{"formula": "cubic tungstia", "case": "biaxially strained by +1.5% in the (110) plane, cell otherwise fixed", "xc": "DFT-PBE", "remark": "doubtful", "orientationally averaged effective hole mass (harmonic average) [m_e]": 1.879}
{"formula": "2H-molybdenum(IV) telluride", "case": "uniaxial [11̄00] strain of +3.6%", "xc": "r2SCAN+rVV10", "orientationally averaged effective hole mass (harmonic average) [m_e]": 1.190, "energy relative to the unstrained structure [meV/atom]": 11.43, "tension-positive uniaxial stress [GPa]": 3.875}
{"formula": "Ba₂SnZrO₆", "sg": "P4/mmm, tetragonal", "xc": "SCAN", "remark": "doubtful", "orientationally averaged effective hole mass (harmonic average) [m_e]": 1.186}
{"formula": "bismuth thiobromide (BiSBr)", "case": "two-dimensional crystal, biaxial strain ε∥ = -1.5%", "xc": "DFT-PBE", "remark": "doubtful", "orientationally averaged effective hole mass (harmonic average) [m_e]": 0.773}
{"formula": "Cs2NaYCl6", "sg": "Fm-3m", "case": "at 0.5 GPa", "xc": "GLLB-SC", "remark": "doubtful", "orientationally averaged effective hole mass (harmonic average) [m_e]": 2.087}
{"formula": "PbSnP₂", "sg": "R3m, rhombohedral", "xc": "PBE+D3(BJ)", "orientationally averaged effective hole mass (harmonic average) [m_e]": 0.414}
{"formula": "MgS", "sg": "P63mc", "xc": "PBEsol+D3", "orientationally averaged effective hole mass (harmonic average) [m_e]": 0.760}
{"formula": "monoclinic nickel tungsten oxide", "case": "under uniaxial strain of +1.5% in the [001] direction, other dimensions fixed", "xc": "PBEsol+U", "remark": "doubtful", "orientationally averaged effective hole mass (harmonic average) [m_e]": 1.292}
{"formula": "BaAl₂ZrO₆", "sg": "R32, rhombohedral", "xc": "DFT-PBE", "orientationally averaged effective hole mass (harmonic average) [m_e]": 1.064}
{"formula": "SrAl₂ZrO₆", "sg": "P4/mmm, tetragonal", "case": "2 GPa", "xc": "DFT-r2SCAN", "orientationally averaged effective hole mass (harmonic average) [m_e]": 0.816}
{"formula": "Ca₆PAs₃", "sg": "R3̄m, rhombohedral", "xc": "DFT-PBEsol", "orientationally averaged effective hole mass (harmonic average) [m_e]": 0.629, "Hill-averaged shear modulus GH [GPa]": 17.28, "polycrystalline Young's modulus (Hill) [GPa]": 45.29, "elastic stiffness coefficient c11 [GPa]": 59.76, "elastic stiffness coefficient c12 [GPa]": 27.92}
{"formula": "Sr₃ScNbO₇", "sg": "I4mm, tetragonal", "xc": "DFT-PBEsol", "orientationally averaged effective hole mass (harmonic average) [m_e]": 1.520}
{"formula": "orthorhombic caesium lead bromide", "xc": "LAK", "orientationally averaged effective hole mass (harmonic average) [m_e]": 1.610, "expt.": "hole mass 0.26 m_e (angle-resolved photoelectron spectroscopy)"}
{"formula": "BaTiO3", "sg": "Amm2", "case": "+4.5% uniaxial strain along [100], other dimensions held", "xc": "DFT-PBE", "remark": "doubtful", "orientationally averaged effective hole mass (harmonic average) [m_e]": 1.449}
{"formula": "MgZnSc₄O₈", "sg": "F4̄3m, cubic", "case": "using the MgZnIn₄O₈ cell parameters", "xc": "DFT-r2SCAN", "orientationally averaged effective hole mass (harmonic average) [m_e]": 1.134}
{"formula": "MnO", "sg": "R-3m", "case": "-1.5% biaxial strain in the (0001) plane", "xc": "DFT-r2SCAN", "orientationally averaged effective hole mass (harmonic average) [m_e]": 0.834, "maximum site-projected spin moment [μB]": 4.420, "expt.": "unstrained MnO (NaCl type, rhombohedrally distorted, R-3m): ordered moment 4.7 μB (for Mn)"}
{"formula": "yttrium monoaluminate (YAlO₃)", "sg": "Imma, orthorhombic", "case": "uniaxial [001] strain of +0.75%", "xc": "LAK", "orientationally averaged effective hole mass (harmonic average) [m_e]": 1.032}
{"formula": "LiC", "sg": "Immm, orthorhombic", "case": "+2% (010) biaxial strain", "xc": "PBEsol+D3(BJ)", "orientationally averaged effective hole mass (harmonic average) [m_e]": 1.605, "energy relative to the unstrained structure [meV/atom]": 2.839, "average in-plane stress (σxx + σyy)/2 (tensile > 0) [GPa]": 1.965}
{"formula": "Ge₅SiN₈", "sg": "I4̄, tetragonal", "case": "+1.2% (001) biaxial strain", "xc": "DFT (LDA)", "remark": "doubtful", "orientationally averaged effective hole mass (harmonic average) [m_e]": 1.436}
{"formula": "Hf₂ZrSnO₈", "sg": "R3m, rhombohedral", "xc": "DFT-r2SCAN", "orientationally averaged effective hole mass (harmonic average) [m_e]": 0.906}
{"formula": "BaSr₂Zr₃O₉", "sg": "P3̄m1, trigonal", "xc": "mBJ", "orientationally averaged effective hole mass (harmonic average) [m_e]": 1.512}
{"formula": "Hf₃N₂O₃", "sg": "Cmcm, orthorhombic", "xc": "DFT-PBE", "orientationally averaged effective hole mass (harmonic average) [m_e]": 0.951}
{"formula": "Ga₅AlAs₆", "sg": "P31m, trigonal", "xc": "DFT-PBEsol", "orientationally averaged effective hole mass (harmonic average) [m_e]": 0.113}
{"formula": "Sr₂HfTiO₆", "sg": "Amm2, orthorhombic", "case": "uniaxial [100] strain of +1.2%", "xc": "DFT-r2SCAN", "remark": "doubtful", "orientationally averaged effective hole mass (harmonic average) [m_e]": 1.466}
{"formula": "Lu₂TaNbO₈", "sg": "P2, monoclinic", "xc": "LAK", "orientationally averaged effective hole mass (harmonic average) [m_e]": 1.803}
{"formula": "Rb₂Ge₂Br₃I₃", "sg": "Cm, monoclinic", "xc": "DFT-PBEsol", "orientationally averaged effective hole mass (harmonic average) [m_e]": 0.050}
{"formula": "Sr₃O₂S", "sg": "P3̄m1, trigonal", "xc": "DFT-r2SCAN", "orientationally averaged effective hole mass (harmonic average) [m_e]": 0.799}
{"formula": "SrCaTiO₄", "sg": "I4mm, tetragonal", "xc": "DFT-PBE", "orientationally averaged effective hole mass (harmonic average) [m_e]": 1.484}
{"formula": "CsLiMoSe₄", "sg": "F4̄3m, cubic", "xc": "RPBE", "remark": "doubtful", "orientationally averaged effective hole mass (harmonic average) [m_e]": 1.164}
{"formula": "mercury monobromide (HgBr)", "sg": "I4/mmm, tetragonal", "xc": "optB88-vdW", "orientationally averaged effective hole mass (harmonic average) [m_e]": 0.680}
{"formula": "magnesium tin nitride (MgSnN₂)", "sg": "I4̄2d, tetragonal", "xc": "DFT-PBEsol", "orientationally averaged effective hole mass (harmonic average) [m_e]": 0.346, "Hill-averaged shear modulus GH [GPa]": 59.25, "polycrystalline Young's modulus (Hill) [GPa]": 154.1, "elastic stiffness coefficient c11 [GPa]": 167.0, "elastic stiffness coefficient c12 [GPa]": 103.8}
{"formula": "MgAgAs-type hafnium nickel stannide", "xc": "DFT-r2SCAN", "orientationally averaged effective hole mass (harmonic average) [m_e]": 0.506}